compound, symmetry, theory, remark, result, experiment
Tl5Si2, R-3m, r²SCAN, -, volume per atom 27.8 Å3/atom, -
MnO, "Pm-3n, No. 223", r2SCAN+U, -, net magnetic moment per magnetic atom with unconstrained spin directions 0.00 Bohr magnetons, -
wurtzite BP, P63mc, HSE06, -, calculated minimum direct band gap 3.62 eV, "BP (F-43m): smallest direct gap 4.25 eV (film, photo- and electroreflectance)"
SnRu2Se4, P21/c, r2SCAN+rVV10, -, calculated band gap 0.22 eV, -
CsF2Hg, "P4/mmm, No. 123", GW (G0W0@r2SCAN), -, calculated band gap 4.52 eV, -
C3CaZr5, "P-3m1, No. 164", r²SCAN, the magnetic order is undecided, net magnetization 0.03 μB/atom, -
MgMnSe6Ta2, "P3, No. 143", r2SCAN+rVV10, -, E_form -1.00 eV atom⁻¹, -
MgO4Pt3, "Cmmm, No. 65", r²SCAN, -, mass per unit volume 11.03 g/cm^3; E_hull (compound itself excluded from the hull) 133 meV atom⁻¹; E_coh 4.78 eV atom⁻¹, -
Co3Ni4Pt, "Pmmm, No. 47", r²SCAN, -, shear modulus μ 101 GPa; modulus of elasticity 263 GPa, -
TiMoF8, Cmmm, r2SCAN+U+rVV10, -, E_form -3.10 eV atom⁻¹, -
Ge2P2Zn, "I4_1/amd, No. 141", r2SCAN+rVV10, -, mass per unit volume 4.45 g/cm^3; E_hull (compound itself excluded from the hull) 52 meV atom⁻¹; E_coh 3.55 eV atom⁻¹; electronic density of states at the Fermi level N(EF) 0.01 per eV per atom, -
GeNb2O5, "P-1, No. 2", r²SCAN, -, E_form -2.24 eV atom⁻¹, -